First-principles data

Q: What does PET-OMAD-S (machine-learned potential) give for Ge5C (Fmmm)?
A: The average volume per atom is 20.1 Å^3/atom.

Task: estimate the rVV10 result for Xe (Im-3m) (pressure: 3 GPa).
Answer: average volume per atom 43.5 Å^3/atom

Q: What does LDA+SOC give for Rb2UO4 (I4/mmm)?
A: The average volume per atom is 17.8 Å^3/atom.

Q: What does HSE06 give for CaAu2SiSe4 (I222)?
A: The average volume per atom is 27.7 Å^3/atom.

Q: What does PBEsol give for Ag2Al (Pmmn) ((001)-plane biaxial strain: -1%)?
A: The average volume per atom is 16.1 Å^3/atom.

Task: estimate the MACE-MPA-0 (machine-learned potential) result for BaLiBi (P6_3/mmc).
Answer: average volume per atom 33.4 Å^3/atom

Task: estimate the r2SCAN result for defect chalcopyrite CdAl2Se4 ((001)-plane biaxial strain: -0.8%).
Answer: average volume per atom 25.9 Å^3/atom
In the lab, unstrained CdAl2Se4 (I-4) shows a volume of 25.20 Å³/atom (diffraction).

Q: What does r2SCAN+D3(BJ) give for SnGeS2Se2 (Cm) ((100)-plane biaxial strain: +1%)?
A: The average volume per atom is 23.2 Å^3/atom.

Q: What does r2SCAN give for Zn3STe2 (C222) (C222-ordered)?
A: The average volume per atom is 23.1 Å^3/atom.

Q: What does rVV10 give for TiCr2S6 (C2/m)?
A: The average volume per atom is 18.2 Å^3/atom.

Q: What does PBEsol give for Sr4Zr3O10 (I4/mmm) (uniaxially strained by +1% along [110])?
A: The average volume per atom is 14.7 Å^3/atom.

Task: estimate the r2SCAN+D3(BJ) result for GeBrF3 (Cmc2_1) (pressure: 3 GPa).
Answer: average volume per atom 16.8 Å^3/atom

Q: What does r2SCAN+rVV10 give for Zr2Pt2Te3Se5 (Pm) (+1.6% uniaxial strain along [010])?
A: The average volume per atom is 25.8 Å^3/atom.

Task: estimate the rVV10 result for USiS (P4/nmm).
Answer: average volume per atom 19.9 Å^3/atom
Measurements on it find a volume of 19.59 Å³/atom (diffraction).

Q: What does PET-MAD-S 1.6 (machine-learned potential) give for Sn6SSe2Te3 (C2/m)?
A: The average volume per atom is 29.4 Å^3/atom.

Task: estimate the PBEsol result for LaGaN2 (P3_121) (uniaxially strained by -3.6% along [0001]).
Answer: average volume per atom 14.7 Å^3/atom

Task: estimate the HSE06 result for V8Re (I4/mmm).
Answer: average volume per atom 13.2 Å^3/atom

Task: estimate the rigid-ion Morse (force field) result for Ba6SnO8 (Fm-3m).
Answer: average volume per atom 20.9 Å^3/atom

Task: estimate the r2SCAN result for CoNiV4Se8 (P-1) (pressure: 10 GPa).
Answer: average volume per atom 15.6 Å^3/atom

Q: What does rev-vdW-DF2 give for TaPtSe3Te (Cm)?
A: The average volume per atom is 23.4 Å^3/atom.

Q: What does PBEsol0 give for AgI3 (R-3m)?
A: The average volume per atom is 37.9 Å^3/atom.

Task: estimate the r2SCAN+rVV10 result for NbAs (I4_1md).
Answer: average volume per atom 17.5 Å^3/atom
As measured, it has a volume of 17.39 Å³/atom (diffraction).

Task: estimate the PET-OMat-S (machine-learned potential) result for NiTaMo4 (Cmmm).
Answer: average volume per atom 15.5 Å^3/atom

Q: What does PBEsol give for CdSnSTe (P2_1/m)?
A: The average volume per atom is 25.1 Å^3/atom.

Q: What does PET-OMat-S (machine-learned potential) give for La6InGa2 (P-62m)?
A: The average volume per atom is 31.5 Å^3/atom.

Q: What does LDA give for HgZnTe2 (P3m1)?
A: The average volume per atom is 30.8 Å^3/atom.

Q: What does HSE06 give for K2ZrF4Br2 (I4/mmm)?
A: The average volume per atom is 25.3 Å^3/atom.

Q: What does optPBE-vdW give for Au5Zn3 (P4/mmm) (pressure: 5 GPa)?
A: The average volume per atom is 16.3 Å^3/atom.

Q: What does HSE06 give for CuAuAl2Se4 (I-4) (at 4 GPa)?
A: The average volume per atom is 21.8 Å^3/atom.

Task: estimate the PET-OMat-S (machine-learned potential) result for Sc6CoZn5 (Immm).
Answer: average volume per atom 18.2 Å^3/atom

Task: estimate the MACE-MPA-0 (machine-learned potential) result for Sb4Te3 (R-3m) (-1.5% uniaxial strain along [11-20]).
Answer: average volume per atom 33.0 Å^3/atom

Q: What does PET-OMAD-S (machine-learned potential) give for AuCu2Al (P2_1/m)?
A: The average volume per atom is 13.6 Å^3/atom.